When Ag2CuNi (Cmmm) (1 + 1 superlattice) is calculated with PBEsol, the density is 10.23 g/cm³, the mean distance to the nearest neighbour is 2.546 Å, the lattice constant a is 5.654 Å, the lattice constant b is 14.04 Å, the lattice constant c is 2.765 Å and the mean distance from Cu to its 11 nearest neighbours is 2.571 Å. When YSeS (Pmmn) (2 + 2 superlattice) is calculated with r2SCAN, the density is 4.554 g/cm³, the mean distance to the nearest neighbour is 2.541 Å, the lattice constant a is 5.559 Å, the lattice constant b is 13.06 Å, the lattice constant c is 8.034 Å and the mean distance from Se to its nearest neighbour is 2.576 Å. When LaCdSi (I4_1md) is calculated with r2SCAN, the density is 6.128 g/cm³, the mean distance to the nearest neighbour is 2.834 Å, the lattice constant a is 4.422 Å, the lattice constant c is 15.49 Å and the mean distance from Cd to its 3 nearest neighbours is 2.567 Å. We ran r2SCAN on Ta2NiRh (Pmm2) ((3,3) superlattice) and found that its density is 14.54 g/cm³, its mean distance to the nearest neighbour is 2.664 Å, its lattice constant a is 2.790 Å, its lattice constant b is 13.51 Å, its lattice constant c is 4.760 Å and its mean distance from Rh to its 12 nearest neighbours is 2.787 Å. We ran r2SCAN on Ba2Ag4Zn2SiGe (Pmn2_1) ((2,2) superlattice) and found that its density is 6.803 g/cm³, its mean distance to the nearest neighbour is 2.778 Å, its lattice constant a is 4.637 Å, its lattice constant b is 9.141 Å, its lattice constant c is 10.80 Å and its mean distance from Si to its 4 nearest neighbours is 2.628 Å. We ran r2SCAN on Ga2BiSb (P-4m2) (4 + 4 superlattice) and found that its density is 6.417 g/cm³, its mean distance to the nearest neighbour is 2.699 Å, its lattice constant a is 4.419 Å, its lattice constant c is 24.92 Å, its mean distance from Sb to its 4 nearest neighbours is 2.675 Å and its mean distance from Bi to its 4 nearest neighbours is 2.732 Å. We ran r2SCAN on Cu4Ge2Se3S3 (Pmm2) ((1,1) superlattice) and found that its density is 5.096 g/cm³, its mean distance to the nearest neighbour is 2.299 Å, its lattice constant a is 3.868 Å, its lattice constant b is 11.39 Å, its lattice constant c is 5.416 Å and its mean distance from S to its 4 nearest neighbours is 2.288 Å. When Ti4Ga2GeC (P-3m1) ((1,1) superlattice) is calculated with r2SCAN, the density is 5.718 g/cm³, the mean distance to the nearest neighbour is 2.511 Å, the lattice constant a is 3.016 Å, the lattice constant c is 15.32 Å, the mean distance from C to its 6 nearest neighbours is 2.096 Å and the mean distance from Ge to its 6 nearest neighbours is 2.756 Å. When TaTiCo2 (P4/mmm) ((1,1) superlattice) is calculated with PBEsol, the density is 10.79 g/cm³, the mean distance to the nearest neighbour is 2.588 Å, the lattice constant a is 4.230 Å, the lattice constant c is 2.982 Å, the mean distance from Ti to its 8 nearest neighbours is 2.588 Å and the mean distance from Ta to its 8 nearest neighbours is 2.588 Å. When Sc2NiPd (P4/mmm) ((2,2) superlattice) is calculated with PBEsol, the density is 6.469 g/cm³, the mean distance to the nearest neighbour is 2.756 Å, the lattice constant a is 3.181 Å, the lattice constant c is 12.94 Å, the mean distance from Pd to its 8 nearest neighbours is 2.813 Å and the mean distance from Ni to its 8 nearest neighbours is 2.729 Å. We ran HSE06 on FrCsPtH2 (P4/mmm) ((2,2) superlattice) and found that its density is 6.638 g/cm³, its mean distance to the nearest neighbour is 2.284 Å, its lattice constant a is 4.527 Å, its lattice constant c is 13.50 Å, its mean distance from Fr to its 5 nearest neighbours is 3.209 Å and its mean distance from Cs to its 5 nearest neighbours is 3.217 Å. When SrCuGe2 (Cmcm) is calculated with r2SCAN, the density is 5.947 g/cm³, the mean distance to the nearest neighbour is 2.658 Å, the lattice constant a is 4.461 Å, the lattice constant b is 17.87 Å, the lattice constant c is 4.154 Å and the mean distance from Sr to its 15 nearest neighbours is 3.360 Å. When CuGaO2 (R-3m) is measured, the density is 6.034 g/cm³ (X-ray). We ran HSE06 on 2H-CuGaO2 (P63/mmc) and found that its density is 6.247 g/cm³, its mean distance to the nearest neighbour is 1.888 Å, its lattice constant a is 2.980 Å, its lattice constant c is 11.42 Å and its mean distance from Ga to its 6 nearest neighbours is 1.991 Å. When BaSrO4 (P-1) ((2,2) superlattice) is calculated with HSE06, the density is 5.131 g/cm³, the mean distance to the nearest neighbour is 1.837 Å, the lattice constant a is 3.752 Å, the lattice constant b is 4.221 Å, the lattice constant c is 13.09 Å and the mean distance from Sr to its 8 nearest neighbours is 2.603 Å. When Cs2MoI6 (P-3m1) is calculated with r2SCAN, the density is 4.791 g/cm³, the mean distance to the nearest neighbour is 3.065 Å, the lattice constant a is 8.140 Å, the lattice constant c is 6.784 Å and the mean distance from I to its nearest neighbour is 2.783 Å. When InAlSb2 (P6_3mc) is calculated with r2SCAN, the density is 5.303 g/cm³, the mean distance to the nearest neighbour is 2.720 Å, the lattice constant a is 4.380 Å, the lattice constant c is 14.53 Å and the mean distance from In to its 6 nearest neighbours is 3.134 Å. In experiments on LaTiGe (P4/nmm), a = 4.157 Å (powder X-ray diffraction). When LaTiGe (P4/nmm) is calculated with PBEsol, the density is 6.440 g/cm³, the mean distance to the nearest neighbour is 2.820 Å, the lattice constant a is 4.118 Å, the lattice constant c is 7.887 Å and the mean distance from La to its 13 nearest neighbours is 3.427 Å. When CuCNSe (R3m) is calculated with HSE06, the density is 3.412 g/cm³, the mean distance to the nearest neighbour is 1.515 Å, the lattice constant a is 4.110 Å, the lattice constant c is 16.82 Å and the mean distance from Se to its nearest neighbour is 1.821 Å. When Ir4GaSn2Pb (P-6m2) ((2,2) superlattice) is calculated with r2SCAN, the density is 13.88 g/cm³, the mean distance to the nearest neighbour is 2.655 Å, the lattice constant a is 3.957 Å, the lattice constant c is 22.64 Å, the mean distance from Pb to its 6 nearest neighbours is 2.739 Å and the mean distance from Ga to its 6 nearest neighbours is 2.620 Å. When In4HgSeTeS (P2/m) (1 + 1 superlattice) is calculated with r2SCAN, the density is 7.117 g/cm³, the mean distance to the nearest neighbour is 2.897 Å, the lattice constant a is 7.154 Å, the lattice constant b is 4.187 Å, the lattice constant c is 7.386 Å and the β of the conventional cell is 108.6 °. When ZrTaNbMoS8 (Pm) ((2,2) superlattice) is calculated with r2SCAN+D3(BJ), the density is 5.020 g/cm³, the mean distance to the nearest neighbour is 2.455 Å, the lattice constant a is 5.814 Å, the lattice constant b is 3.344 Å, the lattice constant c is 24.41 Å and the β of the conventional cell is 90.11 °. We ran HSE06 on CsKNb2N4 (F-43m) and found that its density is 3.993 g/cm³, its mean distance to the nearest neighbour is 2.349 Å, its lattice constant a is 8.830 Å and its mean distance from Nb to its 4 nearest neighbours is 1.912 Å. When TiNbC (P-3m1) (4 + 4 superlattice) is calculated with r2SCAN, the density is 6.167 g/cm³, the mean distance to the nearest neighbour is 2.154 Å, the lattice constant a is 3.099 Å, the lattice constant c is 19.79 Å, the mean distance from Ti to its 3 nearest neighbours is 2.129 Å and the mean distance from Nb to its 3 nearest neighbours is 2.188 Å. When MgCdTeSe (Cm) ((2,2) superlattice) is calculated with r2SCAN, the density is 5.788 g/cm³, the mean distance to the nearest neighbour is 2.809 Å, the lattice constant a is 13.60 Å, the lattice constant b is 4.093 Å, the lattice constant c is 7.185 Å and the β of the conventional cell is 99.97 °. When La2Y2Mg2AlGa (Pma2) ((2,2) superlattice) is calculated with r2SCAN, the density is 4.578 g/cm³, the mean distance to the nearest neighbour is 3.177 Å, the lattice constant a is 5.307 Å, the lattice constant b is 10.62 Å, the lattice constant c is 7.736 Å and the mean distance from Al to its 13 nearest neighbours is 3.400 Å. When LaLuK2F8 (P4/mmm) ((2,2) superlattice) is calculated with PBEsol, the density is 4.795 g/cm³, the mean distance to the nearest neighbour is 2.395 Å, the lattice constant a is 3.904 Å, the lattice constant c is 24.73 Å, the mean distance from La to its 8 nearest neighbours is 2.385 Å and the mean distance from Lu to its 8 nearest neighbours is 2.302 Å. When TaRhCuPt3 (R3m) is calculated with r2SCAN, the density is 16.96 g/cm³, the mean distance to the nearest neighbour is 2.500 Å, the lattice constant a is 5.234 Å, the lattice constant c is 11.54 Å and the mean distance from Pt to its 6 nearest neighbours is 2.560 Å. As measured, CaAg2Ge2 (I4/mmm) has a = 4.33, c = 10.93 Å (diffraction). When CaAg2Ge2 (I4/mmm) is calculated with r2SCAN, the density is 6.539 g/cm³, the mean distance to the nearest neighbour is 2.674 Å, the lattice constant a is 4.317 Å, the lattice constant c is 10.93 Å and the mean distance from Ca to its 16 nearest neighbours is 3.381 Å. We ran r2SCAN on Pb3SnS2Te2 (Cm) and found that its density is 7.229 g/cm³, its mean distance to the nearest neighbour is 2.906 Å, its lattice constant a is 14.99 Å, its lattice constant b is 4.375 Å, its lattice constant c is 7.494 Å and its β of the conventional cell is 97.89 °. We ran PBEsol on Pb2SeS (P4/mmm) (1 + 1 superlattice) and found that its density is 8.053 g/cm³, its mean distance to the nearest neighbour is 3.002 Å, its lattice constant a is 4.248 Å, its lattice constant c is 6.004 Å, its mean distance from Se to its 6 nearest neighbours is 3.003 Å and its mean distance from S to its 6 nearest neighbours is 3.003 Å. When Cs3RbSn4Sb4 (Cm) is calculated with r2SCAN, the density is 4.848 g/cm³, the mean distance to the nearest neighbour is 3.215 Å, the lattice constant a is 29.37 Å, the lattice constant b is 4.499 Å, the lattice constant c is 7.773 Å and the β of the conventional cell is 105.3 °. When Cd2SiGeN4 (I-4) ((1,1) superlattice) is calculated with HSE06, the density is 6.402 g/cm³, the mean distance to the nearest neighbour is 1.893 Å, the lattice constant a is 4.853 Å, the lattice constant c is 8.406 Å, the mean distance from Si to its 4 nearest neighbours is 1.749 Å and the mean distance from Ge to its 4 nearest neighbours is 1.855 Å.